Calculated properties

* K2AgFeF6 [Fm-3m]: HSE06 hybrid DFT calculated Eg^dir 3.31 eV
* NbS2Br2 [C2/m]: HSE06 hybrid DFT calculated Eg^dir 2.35 eV, calculated Eg^SOC 2.34 eV
* sodium chloride (NaCl5) [Cm]: HSE06 hybrid DFT calculated Eg^dir 3.36 eV, calculated Eg^SOC 3.14 eV
* strontium mercury bromide (SrHgBr4) [I41/a]: HSE06 hybrid DFT calculated Eg^dir 3.33 eV, calculated Eg^SOC 3.17 eV, calculated lowest direct bandgap including spin-orbit interaction 3.17 eV
* C19H15N3O3 [P-1]: HSE06 hybrid DFT calculated Eg^dir 3.28 eV, calculated Eg^SOC 3.23 eV
* europium niobium oxide (Eu3NbO7) [P-1]: r2SCAN meta-GGA calculated Eg^dir 0.28 eV
* potassium antimony hexafluoride (KSbF6) [Ia-3]: HSE06 hybrid DFT calculated Eg^dir 7.86 eV, calculated Eg^SOC 7.79 eV, calculated lowest direct bandgap including spin-orbit interaction 7.85 eV
* C14H14CuN4O6 [P-1]: HSE06 hybrid DFT calculated Eg^dir 2.79 eV
* barium platinum hydride (BaPtH4) [Immm]: HSE06 hybrid DFT calculated Eg^dir 3.25 eV, calculated Eg^SOC 2.76 eV, calculated lowest direct bandgap including spin-orbit interaction 2.94 eV
* manganese indium aluminum sulfide (MnInAlS4) [Imma]: HSE06 hybrid DFT calculated Eg^dir 1.33 eV
* Rb2CeAs2O6 [P-3m1]: HSE06 hybrid DFT calculated Eg^dir 2.86 eV, calculated Eg^SOC 2.78 eV
* germanium(II) iodide (GeI2) [P63mc]: HSE06 hybrid DFT calculated Eg^dir 2.62 eV, calculated Eg^SOC 2.43 eV, calculated lowest direct bandgap including spin-orbit interaction 2.43 eV [experiment: GeI2 (P-3m1): band gap = 2.59 eV (optical measurement)]
* CaLaCuGaO5 [Cm]: r2SCAN meta-GGA calculated Eg^dir 1.12 eV
* AmMg3P3 [P63/mmc]: HSE06 hybrid DFT calculated Eg^dir 1.35 eV
* cesium lithium iron bromide (CsLiFe2Br8) [C2/m]: r2SCAN+U+rVV10 calculated Eg^dir 2.14 eV
* BaCaZnSe3 [Cmcm]: HSE06 hybrid DFT calculated Eg^dir 2.89 eV, calculated Eg^SOC 2.55 eV, calculated lowest direct bandgap including spin-orbit interaction 2.84 eV
* rubidium magnesium zinc sulfide (Rb2MgZn2S4) [C2/m]: HSE06 hybrid DFT calculated Eg^dir 3.75 eV, calculated Eg^SOC 3.75 eV
* Bi3O2(PO4)2 [P-1]: HSE06 hybrid DFT calculated Eg^dir 1.08 eV, calculated Eg^SOC 1.05 eV
* sodium cerium uranium nitride (Na3CeU2N6) [C2/m]: HSE06 hybrid DFT calculated Eg^dir 2.46 eV
* Ag2Cr2GeS6 [C2/m]: HSE06 hybrid DFT calculated Eg^dir 2.28 eV
* rubidium uranium chloride (RbUCl4) [C2/c]: r2SCAN+U calculated Eg^dir 0.39 eV, calculated Eg^SOC 0.56 eV
* thallium indium tin chloride (TlInSnCl6) [P312]: HSE06 hybrid DFT calculated Eg^dir 3.72 eV, calculated Eg^SOC 3.28 eV, calculated lowest direct bandgap including spin-orbit interaction 3.57 eV
* calcium cerium thorium arsenide (Ca3Ce2ThAs6) [C2/m]: HSE06 hybrid DFT calculated Eg^dir 1.16 eV, calculated Eg^SOC 0.88 eV, calculated lowest direct bandgap including spin-orbit interaction 0.98 eV
* sodium scandium chromium oxide (Na3Sc3CrO8) [R-3m]: HSE06 hybrid DFT calculated Eg^dir 2.74 eV
* potassium iron titanium oxide (KFeTi2O6) [C2/c]: HSE06 hybrid DFT calculated Eg^dir 4.22 eV
* potassium manganese selenide (K2MnSe2) [Ibam]: HSE06 hybrid DFT calculated Eg^dir 3.41 eV
* sodium plutonium sulfide (Na2PuS3) [C2/m]: HSE06 hybrid DFT calculated Eg^dir 1.72 eV
* Cs2KMn2Cl7 [I4/mmm]: HSE06 hybrid DFT calculated Eg^dir 5.58 eV
* sodium scandium uranium telluride (Na3Sc3UTe8) [R-3m]: HSE06 hybrid DFT calculated Eg^dir 1.48 eV
* copper zinc iridium oxide (CuZn2IrO6) [P21/c]: HSE06 hybrid DFT calculated Eg^dir 1.23 eV
* Gd3NpO4Br4 [Amm2]: HSE06 hybrid DFT calculated Eg^dir 3.23 eV
* rubidium lithium thorium selenide (RbLiThSe3) [Cmcm]: HSE06 hybrid DFT calculated Eg^dir 3.19 eV, calculated Eg^SOC 3.11 eV, calculated lowest direct bandgap including spin-orbit interaction 3.18 eV